PBEsol predicts that matlockite-type SrFBr [P4/nmm] has a cell volume per atom of 21 Å^3/atom.
SevenNet-0 (machine-learned potential) gives MgCd4HgS6 [Cm] a cell volume per atom of 26 Å^3/atom.
LDA predicts that gallium telluride [I4/mcm] has a cell volume per atom of 26 Å^3/atom. Measurements on GaTe (C2/m) find a volume of 29.94 Å³/atom (diffraction).
SevenNet-0 (machine-learned potential) gives MgZnO2 [I4_1/amd] a cell volume per atom of 10 Å^3/atom.
LDA gives Y2Ga2AlInN6 [P1] a cell volume per atom of 13 Å^3/atom.
PBEsol predicts that chromium(II) selenide [P6_3/mmc] (remark: not the ground state) has a cell volume per atom of 17 Å^3/atom. Experiment gives it a volume of 17.69 Å³/atom (diffraction).
SevenNet-l3i5 (machine-learned potential) gives MgScGaO4 [R3m] a cell volume per atom of 12 Å^3/atom.
PBEsol gives TiNiSi2 [Pmn21] a cell volume per atom of 13 Å^3/atom.
PET-MAD-S 1.6 (machine-learned potential) predicts that HfSi2N4 [R3m] has a cell volume per atom of 10 Å^3/atom.
PBEsol predicts that Sn3SiGe4 [P-43m] has a cell volume per atom of 26 Å^3/atom.
r2SCAN predicts that Hf4Zr2CN5 [Cm] has a cell volume per atom of 12 Å^3/atom.
LDA gives CuPt-ordered In2AsSb a cell volume per atom of 30 Å^3/atom.
LDA predicts that TaPbS2 [P-6m2] has a cell volume per atom of 21 Å^3/atom.
LDA gives Li12Cl9IBr2 [C2/m] a cell volume per atom of 17 Å^3/atom.
AM05 predicts that ScInGa3AlN6 [Cm] has a cell volume per atom of 12 Å^3/atom.
PET-OMAD-S (machine-learned potential) predicts that WMoN2 [Imm2] has a cell volume per atom of 10 Å^3/atom.
PBEsol gives TiNb2CN2 [Imm2] a cell volume per atom of 10 Å^3/atom.
PBE+D3(BJ) predicts that Hf2ZrS2Se4 [Cm] has a cell volume per atom of 24 Å^3/atom.
PET-OMat-S (machine-learned potential) predicts that ditantalum silicide [I4/mcm] has a cell volume per atom of 16 Å^3/atom.
PBE gives Cu2BrCl [Cm] a cell volume per atom of 22 Å^3/atom.
r²SCAN+D3(BJ)-ATM predicts that W2MoSiGe5 [C2] has a cell volume per atom of 15 Å^3/atom.
rigid-ion Morse (force field) gives alpha-ferric oxide [R-3c] a cell volume per atom of 10 Å^3/atom. In the lab, it shows a volume of 10.04 Å³/atom (diffraction).
PET-OMat-S+D3(BJ) (machine-learned potential) gives 14H-cadmium iodide a cell volume per atom of 36 Å^3/atom. In the lab, CdI2 (P3m1) shows a volume of 35.47 Å³/atom (diffraction).
MACE-MPA-0 (machine-learned potential) gives bcc iron a cell volume per atom of 12 Å^3/atom. Experimentally, Fe (Im-3m) has a volume of 11.78 Å³/atom (diffraction).
PBE+D3(BJ) gives In2SeS [R3m] a cell volume per atom of 28 Å^3/atom.
r2SCAN predicts that InGaPAs [Cm] has a cell volume per atom of 24 Å^3/atom.
SevenNet-0 (machine-learned potential) gives quartz (silica) [P3_121] a cell volume per atom of 13 Å^3/atom. As measured, SiO2 (P3121) has a volume of 12.57 Å³/atom (diffraction).
PET-MAD-S 1.6 (machine-learned potential) gives Li2PdGa [F-43m] a cell volume per atom of 14 Å^3/atom.
PET-OMat-S (machine-learned potential) predicts that Bi3FeNi2S8 [R-3m] has a cell volume per atom of 21 Å^3/atom.
MACE-MPA-0 (machine-learned potential) predicts that SiGeN2O [P21] has a cell volume per atom of 13 Å^3/atom.
PBE gives SnGe2S4O2 [P1] a cell volume per atom of 23 Å^3/atom.
PET-OMat-S (machine-learned potential) gives L12 FePd3 [Pm-3m] a cell volume per atom of 15 Å^3/atom.